When triclinic K2Pb2As4S9 (P1, No. 1) is calculated with r²SCAN+rVV10, the V/N is 27 Å^3/atom. When ThIr2Si2 (I4/mmm) is calculated with r2SCAN, the V/N is 17 Å^3/atom. Experiment gives LiTaSiO5 (P21/c) a volume of 11.91 Å³/atom (diffraction). We ran PBE0 on monoclinic LiTaSiO5 (Cc, No. 9) and found that its V/N is 12 Å^3/atom. We ran r2SCAN on tetragonal Rh3Be (P4/mmm, No. 123) and found that its V/N is 12 Å^3/atom. We ran r2SCAN on cubic TcSi (Pm-3m, No. 221) and found that its V/N is 13 Å^3/atom. When cubic ordered Sn0.75Si0.25 (F-43m, No. 216) is calculated with r2SCAN, the V/N is 31 Å^3/atom. We ran r2SCAN on trigonal AgHg2Pt3Se6 (P-3m1, No. 164) and found that its V/N is 22 Å^3/atom. Measurements on SrAu5 (P6/mmm) find a volume of 21.10 Å³/atom (diffraction). We ran r²SCAN+rVV10 on SrAu5 (P6/mmm) and found that its V/N is 21 Å^3/atom. When orthorhombic KBSe2 (Fddd, No. 70) is calculated with r²SCAN+rVV10, the V/N is 25 Å^3/atom. We ran r2SCAN on orthorhombic KGaH2 (Cmcm, No. 63) and found that its V/N is 18 Å^3/atom. When rhombohedral LaMgNi3Cu (R3m, No. 160) is calculated with r2SCAN, the V/N is 15 Å^3/atom. We ran PBEsol on cubic Sc3SnN (Pm-3m, No. 221) and found that its V/N is 17 Å^3/atom. When tetragonal NaSmTiO4 (P4/nmm, No. 129) is calculated with r2SCAN, the V/N is 13 Å^3/atom. We ran r2SCAN on orthorhombic ordered Li3Ge0.5Si0.5 (Imma, No. 74) and found that its V/N is 15 Å^3/atom. When Sc2TlC (P-3m1) is calculated with r2SCAN, the V/N is 19 Å^3/atom. We ran PBEsol on tetragonal Co2NiBe5 (P4/mmm, No. 123) and found that its V/N is 8 Å^3/atom. In the lab, Ba2YNbO6 (Fm-3m) shows a volume of 14.99 Å³/atom (diffraction). When Ba2YNbO6 (Fm-3m) is calculated with r2SCAN, the V/N is 15 Å^3/atom. When monoclinic Cs2Ag3I7 (Pm, No. 6) is calculated with r²SCAN+rVV10, the V/N is 41 Å^3/atom. Measurements on AgGaO2 (Pna21) find a volume of 13.59 Å³/atom (293 K, diffraction). We ran r2SCAN on β-AgGaO2 and found that its V/N is 14 Å^3/atom. We ran r2SCAN on Ga2Al4Si5P5 (P-4m2) and found that its V/N is 21 Å^3/atom. We ran r²SCAN+rVV10 on tetragonal LiTbTe2 (I4_1/amd, No. 141) and found that its V/N is 29 Å^3/atom. We ran r²SCAN+rVV10 on cubic Cs2AgRhF6 (Fm-3m, No. 225) and found that its V/N is 17 Å^3/atom. We ran PBE on cubic PdPt3 (Pm-3n, No. 223) and found that its V/N is 16 Å^3/atom. We ran r2SCAN on hexagonal TaReP2 (P-6m2, No. 187) and found that its V/N is 15 Å^3/atom.